[DFT-PBEsol] pyrite-type plumbic oxide: bulk modulus = 151 GPa [expt.: PbO2 (rutile type, P42/mnm): bulk modulus 175 GPa]
[DFT-r2SCAN] GeSi (space group P4̄m2): atomic volume = 21.3 A^3/atom
[DFT-PBEsol] AgF₆I (space group Fm3̄m): atomic volume = 21.1 A^3/atom
[DFT-r2SCAN] NiIn6 (space group P4/mmm): average DOS within approximately ±0.2 eV of the Fermi level = 0.467 states/eV per atom
[DFT-PBEsol] ScGe2NbO8 (space group I-4m2): atomic volume = 11.2 A^3/atom
[DFT-PBEsol] IrSiTa (space group F4̄3m): hole eff. mass (directional harmonic avg.) = 0.685 mₑ, arithmetic mean of the Voigt and Reuss shear moduli = 89.49 GPa, Young's modulus (Voigt–Reuss–Hill average) = 237.4 GPa, C11 = 315.3 GPa, C12 = 184.7 GPa
[TPSS] AgBa₂Cd₃ (space group R3̄m): average DOS within approximately ±0.2 eV of the Fermi level = 0.883 states/eV per atom
[DFT-HSE06] K2H2Te (space group C2/c) (remark: without LO-TO splitting): highest Γ-point phonon frequency = 4292 cm-1
[DFT-r2SCAN] Al₂As₅Ga₂In (space group Cm), biaxial ε∥ = +1.2%, (010) plane: strain energy = 3.208 meV/atom, mean biaxial stress (tension positive) = 1.772 GPa
[DFT-PBEsol] InMg₂NaS₂Se₂ (space group Fmm2): ε∞ (isotropic average) = 4.771, directionally averaged long-wavelength refractive index = 2.184
[DFT (LDA)] SiO₂ (silicon(IV) oxide) (space group Ibam): calculated smallest direct gap = 5.737 eV [expt.: SiO2 (P42/mnm): optical gap 8.75 eV (single crystal, 290 K, optical absorption threshold)]
[r2SCAN-L] Ag₄HfY (space group Cmmm): average DOS within approximately ±0.2 eV of the Fermi level = 0.365 states/eV per atom
[DFT-PBEsol] C₂GeInTi₄ (space group P6̄m2): lowest zone-center optical phonon frequency (negative if imaginary) = 77.33 cm-1, ρph(300 K) in the ab plane = 15.12 μΩ·cm, c-axis resistivity due to electron-phonon scattering at 300 K = 36.20 μΩ·cm, electron-phonon mass enhancement parameter λ = 0.231, electronic mean free path at T = 300 K = 10.41 nm
[DFT-HSE06] FeNi₁₀Pt (space group C2/m): total magnetic moment per atom = 1.04 μB per atom
[MS0] MoO₆W (space group P4/n): E_f = -2.08 eV/atom
[DFT-HSE06] HfVSi2O7 (space group C2), at 1.5 GPa: maximum local spin moment = 2.428 μ_B
[DFT-HSE06] AlB₂N₃ (space group Imm2), -0.5% uniaxial strain parallel to [010]: calculated smallest direct gap = 4.832 eV
[DFT-PBEsol] C₂Ga₂Nb₃V (space group P3m1): lowest zone-center optical phonon frequency (negative if imaginary) = 87.20 cm-1, ρph(300 K) in the ab plane = 19.13 μΩ·cm, c-axis resistivity due to electron-phonon scattering at 300 K = 53.46 μΩ·cm, electron-phonon mass enhancement parameter λ = 0.361, electronic mean free path at T = 300 K = 5.656 nm
[DFT-HSE06] C₂CoSc (space group Amm2) (remark: doubtful): mean Fermi velocity ⟨vF⟩ = 2.798 10⁵ m/s
[DFT (LDA)] ReS₂Te₂Zr (space group P3m1): E_f = -0.60 eV/atom
[MACE-MPA-0 (machine-learned potential)] AlCuNiTa (space group F4̄3m): E_f = -0.28 eV/atom
[MN12-L] CaCu2Al (space group R-3m): calculated VBM–CBM gap = 0.00 eV
[DFT-HSE06] N₄Sc₂Ti₃ (space group P3̄m1) (remark: doubtful: it includes the strain energy of another functional's geometry): E_f = -1.79 eV/atom
[DFT-PBEsol] Mg3MnSe2Te2 (space group R3m) (remark: not the ground state): E_f = -0.76 eV/atom
[DFT-HSE06] Br₆SnSr (space group Fm3̄m): E_f = -1.22 eV/atom
[ωB97X] ilmenite-type magnesium metagermanate, (101̄0) in-plane biaxial strain of +3%, no out-of-plane cell relaxation: calculated smallest direct gap = 10.59 eV [expt.: unstrained MgGeO3 (Pbca): optical gap 5.68 eV (polycrystal, 295 K, diffuse reflectance)]
[WC] AuMg₅ (space group P4/mmm): average DOS within approximately ±0.2 eV of the Fermi level = 0.371 states/eV per atom
[vdW-DF-C09] Al₂As₄Ga₂InP (space group Cm) (remark: doubtful: it includes the strain energy of another functional's geometry): E_f = -0.36 eV/atom
[SevenNet-0 (machine-learned potential)] CsKSSb₂Se₃ (space group P1): atomic volume = 39.3 A^3/atom
[mTASK] CdNa₂S₃SiTe (space group Cm): calculated VBM–CBM gap = 3.20 eV
[DFT-PBEsol] BaO₅Sr₄ (space group I4/mmm): Debye temperature from elastic constants = 396.9 K
[r2SCAN+SOC] Cu₂MgSeSiTe₃ (space group Cm): hole eff. mass (directional harmonic avg.) = 0.271 mₑ